Calculated properties

GLLB-SC predicts that PbSe2 (lead diselenide) (space group Pa-3, No. 205) (-1.2% biaxial strain parallel to (111)) has a calculated smallest direct gap of 1.154 eV.
r²SCANh gives scheelite-type ScVO4 (space group I41/a) (-0.75% biaxial strain in the (001) plane) a calculated smallest direct gap of 3.746 eV, an energy relative to the unstrained cell of 1.360 meV/atom and a mean in-plane stress, positive in tension of -2.844 GPa. Measurements on unstrained ScVO4 (I41/amd) find an optical gap of 3.49 eV (77 K, lowest band of the luminescence excitation spectrum).
HSE06+D3 gives 3R-indium(II) selenide (-3% strain applied along the [1-100] axis) a calculated smallest direct gap of 1.417 eV, an energy relative to the unstrained cell of 5.283 meV/atom and a uniaxial stress, positive in tension of -1.847 GPa. In the lab, unstrained InSe (rhombohedral, R3m) shows a smallest direct gap of 1.35 eV.
GW (G0W0 from r²SCAN) gives ScCuO2 (space group P-421m, No. 113) a calculated smallest direct gap of 1.772 eV. In experiments on ScCuO2 (3-layer polytype, R-3m), the optical gap is 3.88 eV (powder, UV-vis absorption spectra).
DD-r²SCANH+SOC predicts that InGaSeTe (space group P3m1, No. 156) (-0.5% biaxial strain parallel to (0001)) has a calculated smallest direct gap of 1.000 eV.
HSE06 gives CsBaF3 (space group R3c) a calculated smallest direct gap of 7.604 eV.
HISS+SOC predicts that kesterite copper zinc tin selenide (under 4.5 GPa) has a calculated smallest direct gap of 1.239 eV. In experiments on Cu2ZnSnSe4 (kesterite, I-4) at ambient pressure, the band gap is 1.05 eV (300 K, direct).
LDA (VWN) predicts that In2AlP2As (space group P3m1, No. 156) (-1.5% biaxial strain parallel to (0001)) has a calculated smallest direct gap of 0.810 eV.
HSE06 predicts that Ba2PtSe (space group R-3m, No. 166) has a calculated smallest direct gap of 2.160 eV.
evGW@r²SCAN gives Sb2SnSe5 (space group P1, No. 1) (-2.4% biaxial strain parallel to (001), zero out-of-plane strain) a calculated smallest direct gap of 2.605 eV.
HSE06 gives K2AgOBr (space group P4/mmm, No. 123) (lattice fixed to that of K2NaOBr) a calculated smallest direct gap of 2.604 eV.
HSE06+D3 predicts that SO2 (sulfur(IV) oxide) (space group P1, No. 1) (under 2 GPa) has a calculated smallest direct gap of 4.641 eV.